1. Ga2GeTe (I-42d, #122): r²SCAN's bands fitted to HSE06's (with spin-orbit coupling) bandgap of the input band structure (HSE06 with SOC) 1.00 eV
2. GaSc3O6 (R-3, #148), (11-23) surface plane: r²SCAN specific surface energy 1.45 J/m²
3. MgMoN2 (P63/mmc): r²SCAN (remark: or more) heaviest principal electron mass 50 m_0
4. Ni4As3Se5 (R3, #146): Meep, on r²SCAN+rVV10 image contrast of the mask's dense lines 96.0 %, mask's best-focus shift between two pitches 7.2 nm
5. SnIn2S (I-42d, #122): r²SCAN with spin-orbit coupling signed inversion gap at the r2SCAN level (positive if normal, negative if inverted) 0.04 eV
6. Bi3RhRb (I4mm, #107): r²SCAN+rVV10 shear modulus G 25 GPa, elastic modulus 65 GPa
7. MnTm6Ge2S14 (P3, #143): r²SCAN (remark: 4f moments left out; the magnetic order is undecided) net spin moment 0.22 μB per atom
8. Al2SrO4 (P2_1, #4): r²SCANh volume per atom 13.6 A^3/atom; vs experiment: volume 13.71 Å³/atom (diffraction)
9. Ni16Mn6As7 (Fm-3m, #225): r²SCAN E_form -0.30 eV/atom
10. Ta4ScC5 (R-3m, #166): r²SCAN, intrinsic part, bands filled at 300 K unconventional spin Hall conductivity (r²SCAN, spin polarisation along the spin flow) 154 ħ/e S/cm, spin Hall conductivity (r2SCAN) -52 ħ/e S/cm
11. MgInGaO4 (R3m): r²SCAN net spin moment 0.00 μB per atom
12. Bi2PdNd (P4/nmm, #129), (001) surface plane: r²SCAN+rVV10 specific surface energy 0.82 J/m²
13. InCd2AgSe4 (I-42m, #121): HSE06 calculated band gap 1.17 eV
14. Ni12Y2P7 (P-6, #174): r²SCAN+rVV10, for the best-conducting or the mean polarisation (remark: above a zero of ε1 at 1.73 eV that is too damped to count) lowest plasmon energy ħω_p (highest-conductivity or averaged polarization) 20.02 eV
15. 6H-FeBaO3 (P6_3/mmc, #194): r²SCAN E_form -2.24 eV/atom
16. NbZrSi (I4/mmm, #139): r²SCAN shear modulus G 65 GPa, elastic modulus 171 GPa